Computed values

- Zr3Al3N in Fd-3m: DFT (r2SCAN) average volume per atom 16.5 A^3/atom
- β-strontium hafnium sulfide: DFT (r2SCAN) average volume per atom 23.3 A^3/atom
- Mn2Nb Laves phase: DFT (r2SCAN) average volume per atom 14.7 A^3/atom
- Al4GaSb5 in Imm2, #44: hybrid DFT (HSE06) average volume per atom 29.3 A^3/atom
- NaSc2AsTe2 in R-3m, no spin: DFT (r2SCAN) average volume per atom 25.8 A^3/atom
- CaGa2O4 (monocalcium gallate) in Pna2_1, #33: r²SCANh average volume per atom 12.9 A^3/atom; vs observed: volume 12.69 Å³/atom (diffraction)
- Lu2MgS4 in Fd-3m, #227: DFT (r2SCAN) average volume per atom 23.4 A^3/atom; vs observed: volume 23.44 Å³/atom (diffraction)
- F4O2OsRb2 in I4/mmm, #139: rev-vdW-DF2 average volume per atom 17.9 A^3/atom
- MnPt6Zr in Fm-3m, #225: DFT (r2SCAN) average volume per atom 15.7 A^3/atom
- Bi4Cs3Tl7 in C2/m, #12: r²SCAN+rVV10 average volume per atom 36.6 A^3/atom
- AlCuS4Zn2 in I-4, #82: hybrid DFT (HSE06) average volume per atom 19.3 A^3/atom
- Cr2Nb4Si5 in Ibam, #72: DFT (r2SCAN) average volume per atom 14.5 A^3/atom
- BiInO6Te in P-31c, #163: DFT (r2SCAN) average volume per atom 13.8 A^3/atom
- Ga3Ru4Sc in Im-3m, #229: DFT (r2SCAN) average volume per atom 14.1 A^3/atom
- BeHg3Se4 in I-42m, #121: hybrid DFT (HSE06) average volume per atom 25.7 A^3/atom
- Au3Ba2Zn in Imm2, #44: r²SCAN+rVV10 average volume per atom 27.5 A^3/atom